Simulation summary

[DFT (LDA)] C [Fd-3m], Al substituting for C, 1 in 54 (remark: doubtful: it includes the strain energy of another functional's geometry): substitutional energy = 7.6 eV
[DFT-PBE] Pb2HfZrO6 [R3m]: ΔH_f = -2.5 eV/atom
[DFT (r2SCAN)] TiHfCN [R3m, rhombohedral], neutral C on the N site, 28-atom supercell, referenced to the pure elements: defect formation energy = 1.8 eV
[DFT (r2SCAN)] V2Si3C5 [P3m1, trigonal], neutral C on the Si site (site 2 of 3), 40-atom supercell, referenced to the pure elements (remark: doubtful: it includes the strain energy of another functional's geometry): defect formation energy = 4.2 eV
[PBE+D4] GaBNP [R3m, rhombohedral], (11-20) surface, film thickness 4.8 Å (remark: doubtful: it includes the strain energy of another functional's geometry): surface energy γ = 1.7 J m-2
[rev-vdW-DF2] HfSeTe [P-6m2], Sb substituting for Hf (next to 6 Se), under -0.5% of biaxial strain in the (0001) plane, 12.5% Sb: a-axis lattice constant = 3.724 Å, unit cell dimension c = 13.49 Å, mean distance between the dopant and its 6 nearest neighbours = 2.856 Å, ΔV_atom/V_atom = -0.451 %
[PET-OMat-S (machine-learned potential)] SnGeSiN4 [P2_1/m, monoclinic]: elastic Debye temperature θ_D = 531.9 K
[MACE-MPA-0 (machine-learned potential)] RuCuAl4 intermetallic [I422, tetragonal] (remark: without LO-TO splitting): maximum zone-center phonon frequency (no LO-TO splitting) = 357 cm⁻¹
[HSE06@PBE] Te2GeO6 [P21/c], (010) surface, 6.9 Å film: calculated direct band gap = 3.769 eV
[DFT-PBEsol] WCr2P3 [P-6m2], Nb substituting for Cr, 1 in 8: N(E) within ~0.4 eV of E_F = 0.546 states/eV per atom
[GFN1-xTB (tight binding)] SnC2Si9 [P3, trigonal]: elastic tensor component C44 = 40.43 GPa, maximum zone-centre vibrational frequency of the computational cell = 656.8 cm⁻¹, ΔE_mix vs. P3 SnSi3 and P3 CSi3 = -40.36 meV per atom, VRH Poisson's ratio = 0.299, polycrystalline longitudinal sound velocity = 7.848 km s⁻¹, speed of sound (shear waves, polycrystal) = 4.200 km s⁻¹
[hybrid DFT (HSE06)] tetragonal CsAuBr3 perovskite: calculated max. energy gap near E_F = 1.438 eV, calculated occupied-unoccupied gap = 1.054 eV; vs measured: band gap = 1.6 eV (optical measurement)
[PW91] rocksalt YN [Fm-3m, cubic], (0 0 1) surface, film thickness 12.3 Å (remark: doubtful: it includes the strain energy of another functional's geometry): surface energy γ = 1.0 J m-2
[BLYP+D3] Zn2PBr [R3m, rhombohedral]: ΔH_f = -0.5 eV/atom
[DFT-PBE] LaScTaNbO8 [I-4, tetragonal] (remark: doubtful): hole effective mass (harmonic mean over directions) = 1.803 mₑ
[HSE06@PBE] SiO2 [Cc, monoclinic], (0 1 0) surface, film thickness 4.4 Å: calculated band gap = 7.4 eV; vs measured: bulk SiO2 (phase not stated): band gap = 9.0 eV (indirect)
[r2SCAN+D3(BJ)] tetradymite-type Sb2SeTe2 [R-3m, rhombohedral], 2D form, 1-layer-thick film: CBM depth below vacuum = 4.1 eV
[DFT-PBEsol] LaAgOS [P4/nmm, tetragonal], (1 0 0) surface, film thickness 4.1 Å (remark: doubtful: it includes the strain energy of another functional's geometry): surface energy γ = 0.9 J m-2
[PET-OMAD-S (machine-learned potential)] gallium aluminum phosphide (Ga2AlP3) [I-4m2, tetragonal]: V/N = 20 Å3/atom
[PBE+D3(BJ)] bcc In, (1 1 1) surface, film thickness 5.5 Å (remark: doubtful: it includes the strain energy of another functional's geometry): surface energy γ = 0.5 J m-2; vs measured: In (I4/mmm): mean surface energy = 0.674 J/m² (high temperature, near melting point)
[DFT (r2SCAN)] zirconium tungsten carbide (ZrWC) [P3m1, trigonal], (11-20) surface, film thickness 7.9 Å: N(E) within ~0.2 eV of E_F = 0.639 states/eV per atom
[hybrid DFT (HSE06)] Si3Ge2Sn [Imm2], (100) surface, 4.1 Å film, hydrogen-capped: ionisation energy = 5.3 eV
[DFT-PBE] lithium oxide (Li2O) [Fm-3m, cubic], (1 1 1) surface, film thickness 8.0 Å: CBM depth below vacuum = 1.0 eV
[PBE+D3(BJ)] TiPt2S2Se4 [P3m1, trigonal], As replacing Se (site 4 of 4), doped with 25% arsenic: a-axis lattice constant = 3.609 Å, unit cell dimension c = 15.35 Å, mean distance between the dopant and its 3 nearest neighbours = 2.476 Å, ΔV_atom/V_atom = -2.011 %
[DFT-PBE] Li4GeO4 [Cmcm, orthorhombic]: V/N = 10 Å3/atom; vs measured: volume = 9.60 Å³/atom (diffraction)
[PBEsol0] scandium indium nitride (Sc3InN4) [I4/mmm, tetragonal], C replacing N (next to 2 In and 4 Sc), doped with 12.5% carbon (remark: doubtful): total spin moment m_s of the cell = 0.222 μB, maximum atom-resolved spin moment = 0.059 μB
[DFT (r2SCAN)] Hf4Sn2SiGeO16 [P-4m2, tetragonal]: hole effective mass (harmonic mean over directions) = 1.515 mₑ
[DFT-PBEsol] arsenopyrite-type RuSbTe: a-axis lattice constant = 6.600 Å, unit cell dimension b = 6.514 Å, unit cell dimension c = 6.662 Å, crystallographic density D_x = 8.923 g/cm³, mean nearest-neighbour distance = 2.603 Å, β angle of the conventional unit cell = 114.4 °; vs measured: density = 8.87 g/cm³ (arsenopyrite type, 298 K, X-ray density)
[DFT-PBE] indium scandium aluminum nitride (In2Sc3AlN6) [Cm, monoclinic] (remark: doubtful): effective mass of electrons = 0.52 mₑ
[DFT-PBEsol] CoPd intermetallic [C2/m, monoclinic]: shortest interatomic contact = 2.433 Å
[PW91] Ba2ZrTiO6 [P4mm], Cl substituting for O (next to 2 Zr), 1 in 24 (remark: doubtful: it includes the strain energy of another functional's geometry): substitutional energy = 4.5 eV
[DFT-PBEsol] aluminum indium nitride (AlInN2) [P-4m2, tetragonal]: VRH shear modulus G = 78.37 GPa, Young's modulus E in the Hill approximation = 203.2 GPa, ΔE_mix vs. F-43m InN and F-43m AlN = 52.70 meV per atom, VRH Poisson's ratio = 0.296, polycrystalline longitudinal sound velocity = 6.999 km s⁻¹, speed of sound (shear waves, polycrystal) = 3.767 km s⁻¹